[r²SCAN] monoclinic (P21/c) ZrO2 with Al on 12.5% of the cation sites and compensating vacancies on 3.12% of the O sites, with the dopants filling adjacent cation planes in turn, normal to the polar phase's b axis, stress-free, Zr28Al4O62 cell (remark: not checked against measurements; the monoclinic phase is strongly distorted): calculated E_g (counting any defect levels) = 4.29 eV
[PBEsol] nonpolar orthorhombic Pbcn polymorph of Hf0.5Zr0.5O2 at an Sc cation fraction of 6.25% and a compensating O-vacancy site fraction of 1.56%, clamped to the polar phase's (001) plane at -3% biaxial strain, in its own lowest orientation, one quasi-random Hf15Zr15Sc2O63 cell (remark: not checked against measurements): calculated E_g (counting any defect levels) = 3.80 eV
[HSE06 on r2SCAN+rVV10 geometries] Co-doped polar orthorhombic Hf0.5Zr0.5O2 (Pca2₁) with Co on 6.25% of cation sites and charge-compensating vacancies on 3.12% of O sites, stress-free, one quasi-random Hf15Zr15Co2O62 cell (remark: not checked against measurements): calculated E_g (counting any defect levels) = 4.11 eV
[r2SCAN+rVV10] bulk tetragonal (P4mm) PbTiO3, at -1% biaxial strain in its (001) plane (remark: not checked against measurements): calculated E_g = 2.06 eV
[rev-vdW-DF2] orthorhombic SiP (space group #36) (remark: on a k-mesh that can miss the band edges): calculated E_g = 1.18 eV [expt.: band gap = 1.71 eV]
[HSE06 on r2SCAN+rVV10 geometries] rhombohedral-stacked MoSe2 bilayer in the AbA BcB configuration, at +4% biaxial strain, sites lettered from the bottom, anions in capitals (remark: not checked against measurements): calculated E_g = 0.89 eV
[LDA] Janus MoSSe (Se-Mo-S from bottom to top) on monolayer MoSe2 with AbA CaC stacking, sites lettered from the bottom, anions in capitals, strained to a common lattice (remark: not checked against measurements): calculated E_g = 1.18 eV
[HSE06 on r2SCAN+rVV10 geometries] a (001) superlattice of rutile TiO2 and SnO2, 1 and 1 cation planes in turn, stress-free, space group Cmm2 (remark: not checked against measurements): calculated E_g = 3.59 eV
[HSE06 on r2SCAN+rVV10 geometries] antipolar Pbca phase of ZrO2 with Gd substituted on 6.25% of the cation sites and 1.56% of the O sites vacant for charge compensation, clamped to the polar phase's (001) plane at -3% biaxial strain, in its own lowest orientation, one quasi-random Zr30Gd2O63 cell (remark: not checked against measurements; 4f levels left out): calculated E_g (counting any defect levels) = 4.93 eV
[HSE06 on r2SCAN+rVV10 geometries] Al0.75Sc0.25N in the flat-layer P6_3/mmc-type hexagonal structure (planarity imposed), 8.33% of cation sites occupied by B, clamped to the wurtzite phase's (0001) plane at +3% biaxial strain, one quasi-random Al32Sc12B4N48 cell (remark: this method missed its lab check): calculated E_g (counting any defect levels) = 2.78 eV
[HSE06 on r2SCAN+rVV10 geometries] a 5-layer stack of WS2 in AbA BcB CaC BcB CaC stacking, sites lettered from the bottom, anions in capitals (remark: not checked against measurements): calculated E_g = 1.65 eV
[HSE06 on r2SCAN+rVV10 geometries] wurtzite AlN with Er on 4.17% of the cation sites, stress-free, one quasi-random Al46Er2N48 cell, uniform polarization reversal through the layered hexagonal structure (remark: 4f levels left out): calculated E_g (at the transition state) = 4.39 eV
[HSE06 on r2SCAN+rVV10 geometries] Mn-doped polar orthorhombic Hf0.5Zr0.5O2 (Pca2₁) with Mn on 6.25% of cation sites and charge-compensating vacancies on 3.12% of O sites, stress-free, one quasi-random Hf15Zr15Mn2O62 cell, lowest unconstrained path found for polarization reversal in 32 formula units: calculated E_g (at the transition state) = 3.70 eV
[HSE06 on r2SCAN+rVV10 geometries] Ba-doped polar orthorhombic Hf0.5Zr0.5O2 (Pca2₁) with Ba on 3.12% of cation sites and charge-compensating vacancies on 1.56% of O sites, (001) film at -3% biaxial strain, one quasi-random Zr16Hf15BaO63 cell (remark: not checked against measurements): calculated E_g (counting any defect levels) = 5.47 eV
[r2SCAN+rVV10] cubic rocksalt (B1) AlN with calcium and hafnium substituting 16.7% and 16.7% of the cations, respectively, stress-free, one quasi-random Al32Ca8Hf8N48 cell (remark: the same calculation in HSE06 missed its lab check): calculated E_g (counting any defect levels) = 1.99 eV
[HSE06 on r2SCAN+rVV10 geometries] o-HfO2 (Pca2₁, polar) with 3.12% of O sites vacant and uncompensated, (001) film at 0% biaxial strain, Hf32O62 cell, lowest unconstrained path found for polarization reversal in 32 formula units: calculated E_g (at the transition state) = 2.18 eV